First-principles data

DFT (PBE) gives CsCl-type RuSi (remark: without LO-TO splitting) a highest zone-center phonon of 221 cm-1.

GFN1-xTB (tight binding) gives ordered Sn0.3Ge0.3Si0.4 in Imm2 (remark: without LO-TO splitting) a highest zone-center phonon of 355 cm-1.

CHGNet 0.3.0 (machine-learned potential) predicts that HfGeO4 in R-3m (remark: without LO-TO splitting) has a highest zone-center phonon of 639 cm-1.

GFN1-xTB (tight binding) predicts that In5BN6 in Cm (remark: without LO-TO splitting) has a highest zone-center phonon of 925 cm-1.

PET-OMAD-S+D3(BJ) (machine-learned potential) gives ordered AlSe0.5S0.5 in P-6m2 (under biaxial strain of -2.25% in the (0001) plane) (remark: without LO-TO splitting) a highest zone-center phonon of 501 cm-1.

PET-MAD-S 1.6 (machine-learned potential) gives Sn2Ge3Si7 in Cm (remark: without LO-TO splitting) a highest zone-center phonon of 480 cm-1.

DFT (LDA) gives Ta2VN3 in R32 (remark: without LO-TO splitting) a highest zone-center phonon of 655 cm-1.

RPBE predicts that Te in P3121 (remark: without LO-TO splitting) has a highest zone-center phonon of 123 cm-1. Experiment gives Te (P3121) a highest zone-centre phonon of 140 cm⁻¹ (trigonal, 300 K, Raman scattering).

DFT (PBEsol) gives tetragonal ZrOS in P4/nmm (under uniaxial strain of +3% in the [110] direction) (remark: without LO-TO splitting) a highest zone-center phonon of 577 cm-1.

DFT (PBE) predicts that MgF2 in Imma (starting from the Imma phase) (remark: without LO-TO splitting) has a highest zone-center phonon of 625 cm-1. As measured, MgF2 (rutile, P42/mnm) has a highest zone-centre phonon of 511.2 cm⁻¹ (single crystal, 300 K, Raman spectroscopy).

PET-MAD-S 1.6 (machine-learned potential) gives Ti3HfCAs3 in R3m (remark: without LO-TO splitting) a highest zone-center phonon of 488 cm-1.

PBE+D3(BJ) gives ZrGeTe in P4/nmm (under uniaxial strain of -2.4% in the [001] direction) (remark: without LO-TO splitting) a highest zone-center phonon of 257 cm-1.

DFT (r2SCAN) predicts that Nb3VC2 in P3m1 (remark: without LO-TO splitting) has a highest zone-center phonon of 631 cm-1.

DFT (PBE) gives ordered Ge0.25Si0.75 in R3m (remark: without LO-TO splitting) a highest zone-center phonon of 482 cm-1. Experimentally, Ge0.25Si0.75 (diamond-type random alloy, Fd-3m) has a highest zone-centre phonon of 502 cm⁻¹ (film, 300 K, Raman scattering).

DFT (r2SCAN) gives MoAl2 in P4/mmm (-1.5% biaxial strain in the (001) plane) (remark: without LO-TO splitting) a highest zone-center phonon of 400 cm-1.

SevenNet-0 (machine-learned potential) predicts that NbWV2O8 in Cmm2 (remark: doubtful: it relaxed to a cell whose proportions differ from the given one's by over 8%; without LO-TO splitting) has a highest zone-center phonon of 811 cm-1.

DFT (PBE) gives chalcopyrite AgGaS2 in I-42d (+3% biaxial strain in the (001) plane) (remark: without LO-TO splitting) a highest zone-center phonon of 341 cm-1. Experimentally, unstrained AgGaS2 (I-42d) has a highest zone-centre phonon of 368.3 cm⁻¹ (E(TO) mode).

Stillinger-Weber (force field) predicts that ordered Cd0.5Zn0.5Se in P3m1 (biaxially strained by +1% in the (0001) plane, cell otherwise fixed) (remark: without LO-TO splitting) has a highest zone-center phonon of 312 cm-1.

SevenNet-l3i5 (machine-learned potential) gives SrAu2As2 in P4/nmm (remark: without LO-TO splitting) a highest zone-center phonon of 184 cm-1.

EAM (force field) gives NiAgPt2 in R-3m (remark: without LO-TO splitting) a highest zone-center phonon of 253 cm-1.

PET-OMAD-S (machine-learned potential) gives ordered Sc0.6Ga0.4N in I4/mmm (using the Sc3In2N5 cell parameters) (remark: without LO-TO splitting) a highest zone-center phonon of 586 cm-1.

PET-OMat-S (machine-learned potential) predicts that NaPdSi2 in Cmcm (remark: without LO-TO splitting) has a highest zone-center phonon of 425 cm-1.

MACE-MPA-0 (machine-learned potential) predicts that MgZrS3 in P1 (remark: without LO-TO splitting) has a highest zone-center phonon of 397 cm-1.

GFN1-xTB (tight binding) predicts that TiN (remark: without LO-TO splitting) has a highest zone-center phonon of 283 cm-1.

PET-OMat-S (machine-learned potential) predicts that ordered TiSi0.75Ge0.25 in Pmmm (remark: without LO-TO splitting) has a highest zone-center phonon of 366 cm-1.

SevenNet-l3i5 (machine-learned potential) gives MoSn2 in P6_222 (biaxially strained by +1.6% in the (0001) plane, cell otherwise fixed) (remark: doubtful: it relaxed to a cell whose proportions differ from the given one's by over 8%; without LO-TO splitting) a highest zone-center phonon of 172 cm-1.

DFT (PBE) predicts that ordered ZnS0.2Se0.6Te0.2 in Imm2 (under biaxial strain of -1.6% in the (001) plane) (remark: without LO-TO splitting) has a highest zone-center phonon of 285 cm-1.

MACE-MPA-0 (machine-learned potential) predicts that PbSc2ZrO6 in P2_1/c (remark: without LO-TO splitting) has a highest zone-center phonon of 716 cm-1.

PET-OMat-S (machine-learned potential) gives Ti2NBr in P-6m2 (remark: without LO-TO splitting) a highest zone-center phonon of 426 cm-1.

PET-OMat-S (machine-learned potential) gives FeNiGe2 in Pmc2_1 (remark: without LO-TO splitting) a highest zone-center phonon of 299 cm-1.

MACE-MPA-0 (machine-learned potential) predicts that ordered Na0.5Li0.5BiO3 in R3 (using the NaLiNb2O6 cell parameters) (remark: without LO-TO splitting) has a highest zone-center phonon of 678 cm-1.

DFT (PBEsol) predicts that MgCd2Se3 in Cmc2_1 (using the MgCd2S3 cell parameters) (remark: without LO-TO splitting) has a highest zone-center phonon of 354 cm-1.